[DFT-PBEsol] purple plague (Al2Au), (110) in-plane biaxial strain of -0.8%: phonon-limited resistivity at 300 K = 5.8 μΩ cm; vs observed: unstrained Al2Au (Fm-3m): resistivity = 8 μΩ cm (295 K, quoted from Jan et al.)
[DFT-PBEsol] AlB2-type B2Zr [P6/mmm], (11-20) in-plane biaxial strain of -0.8%: phonon-limited resistivity at 300 K = 4.6 μΩ cm; vs observed: unstrained B2Zr (hexagonal, P6/mmm): resistivity = 9.2 μΩ cm
[DFT-PBEsol] CdMg2 [Fm-3m]: phonon-limited resistivity at 300 K = 6.3 μΩ cm
[DFT (r2SCAN)] body-centered cubic Mo, (001) in-plane biaxial strain of -0.8%: phonon-limited resistivity at 300 K = 5.2 μΩ cm; vs observed: unstrained Mo (bcc, Im-3m): resistivity = 5 μΩ cm (298 K)
[DFT-PBEsol] cubic Laves phase W2Zr, (110) in-plane biaxial strain of -1%: phonon-limited resistivity at 300 K = 11.1 μΩ cm
[DFT (r2SCAN)] H2Lu [Fm-3m], in the LaH2 lattice (remark: doubtful): phonon-limited resistivity at 300 K = 158.1 μΩ cm; vs observed: unstrained H2Lu (cubic fluorite, Fm-3m): resistivity = 9.3 μΩ cm (295 K, four-probe resistivity)
[DFT (r2SCAN)] hexagonal ReB2 [P63/mmc], at 12 GPa: phonon-limited resistivity at 300 K = 5.3 μΩ cm
[DFT-PBEsol] BInSc3 [Pm-3m], in the Sc3InN lattice: phonon-limited resistivity at 300 K = 84.3 μΩ cm
[DFT-PBEsol] ordered Hf0.5Ti0.5N [P-6m2], in the HfZrN2 lattice: phonon-limited resistivity at 300 K = 35.9 μΩ cm
[DFT-PBEsol] cubic NZr: phonon-limited resistivity at 300 K = 11.3 μΩ cm; vs observed: resistivity = 13.6 μΩ cm (cubic (A1))
[DFT-PBEsol] Ti2AlC MAX phase [P63/mmc], +0.75% biaxial strain in the (0001) plane: phonon-limited resistivity at 300 K = 11.5 μΩ cm; vs observed: unstrained Ti2AlC (P63/mmc): resistivity = 22.6 μΩ cm (298 K, electrical conductivity)
[DFT (r2SCAN)] face-centered cubic Pt, external pressure of 1.5 GPa: phonon-limited resistivity at 300 K = 10.1 μΩ cm; vs observed: Pt (face-centered cubic, Fm-3m) at ambient pressure: resistivity = 10.6 μΩ cm
[DFT-PBEsol] Cu2LuSi2 [I4/mmm], in the CaCu2Si2 lattice: phonon-limited resistivity at 300 K = 11.6 μΩ cm
[DFT-PBEsol] CaSi2Ge2 [P-3m1]: phonon-limited resistivity at 300 K = 20.0 μΩ cm
[DFT (r2SCAN)] hexagonal close-packed Lu, (0001) in-plane biaxial strain of +2%: phonon-limited resistivity at 300 K = 46.9 μΩ cm; vs observed: unstrained Lu (hexagonal, P63/mmc): resistivity = 58.2 μΩ cm (290 to 300 K)
[DFT-PBEsol] hcp Y [P63/mmc], (11-20) in-plane biaxial strain of +1.5%: phonon-limited resistivity at 300 K = 55.1 μΩ cm; vs observed: unstrained Y (P63/mmc): resistivity = 58.5 μΩ cm (293 K)
[DFT (r2SCAN)] cubic O3Re: phonon-limited resistivity at 300 K = 5.7 μΩ cm; vs observed: resistivity = 9.2 μΩ cm (295 K)
[DFT (r2SCAN)] Ta [Im-3m]: phonon-limited resistivity at 300 K = 14.3 μΩ cm; vs observed: resistivity = 13.5 μΩ cm (bulk)
[DFT-PBEsol] Al2Ru3Ti [P4/mmm]: phonon-limited resistivity at 300 K = 11.3 μΩ cm
[DFT (r2SCAN)] α-Sc, -3% axial strain in the [0001] direction: phonon-limited resistivity at 300 K = 46.9 μΩ cm; vs observed: unstrained Sc (P63/mmc): resistivity = 61 μΩ cm (295 K)
[DFT-PBEsol] CN2Ta2W [P3m1] (remark: doubtful): phonon-limited resistivity at 300 K = 31.7 μΩ cm
[DFT (r2SCAN)] CsCl-type CaCd: phonon-limited resistivity at 300 K = 10.8 μΩ cm
[DFT-PBEsol] Ag2AlCu [P3m1]: phonon-limited resistivity at 300 K = 6.6 μΩ cm
[DFT (r2SCAN)] ordered Zr0.5Ti0.5N [P-6m2]: phonon-limited resistivity at 300 K = 20.5 μΩ cm